Calculated properties

crystal; space group; case; functional; remark; result; expt.
AuCuSn₂; P-3m1, no. 164; (11-20)-oriented surface, 8.5 Å thick film; PBE; -; work function φ 4.56 eV; -
PbSeO₃; P2₁/m, no. 11; nanosheet, 1 monolayer; vdW-DF2; -; energy of cleavage 0.86 J m⁻²; -
ordered Cd₀.₅Zn₀.₅S; -; (11-20) surface slab, ~8 Å thick, indexed on the ordered crystal's axes; PBEsol; -; "lattice constant a 6.531 angstrom; length of lattice vector b 6.820 angstrom; avg. NN distance rNN 2.329 angstrom; thickness between the outermost atoms 6.557 angstrom"; -
TiTaNbN₃; Pmm2, no. 25; neutral Ta monovacancy (VTa), 24-atom supercell, elemental reference states; PET-MAD-S 1.6 (machine-learned potential); -; formation enthalpy 4.20 eV; -
TiNb₂MoN₄; Pmm2, no. 25; neutral Nb monovacancy (VNb) (site 2 of 2), 32-atom host supercell; PBEsol; -; density of states N(E) averaged over approximately EF ± 0.4 eV 0.277 states/eV per atom; -
Sc2Ga2SiO8; C2/m; neutral Li interstitial, 39-atom cell, from the pure elements; r2SCAN; doubtful: it includes the strain energy of another functional's geometry; formation enthalpy -0.16 eV; -
Na₅C₃N₆; Im-3m, no. 229; H on the C site (HC), 1/6 substitution; PBE; doubtful; density of states N(E) averaged over approximately EF ± 0.4 eV 0.588 states/eV per atom; -
ZnCuSi₂O₆; Cm, no. 8; -; PBEsol; -; volume 9.7 Å3/atom; -
ordered Ge₀.₅Si₃.₅C; Cm, no. 8; -; PET-OMAD-S (machine-learned potential); -; "longitudinal acoustic velocity (polycrystalline average) 8.172 km s⁻¹; polycrystalline transverse sound velocity 4.694 km s⁻¹; elastic-constant Debye temperature TD 619.5 K"; -
LaSbO₄; Pbcn, no. 60; -; PBE; doubtful: it includes the strain energy of another functional's geometry; E_f -2.39 eV atom⁻¹; -
L12 Ag₃In; -; -; PBE; -; lattice constant a 4.234 angstrom; a = 4.144 Å (diffraction)
CePtSi₂; Cmcm, no. 63; (001)-oriented surface, 4.2 Å thick film; PBE; -; "spin polarization around the Fermi energy 45.16 %; highest spin magnetic moment among all atomic sites 0.719 Bohr magnetons"; -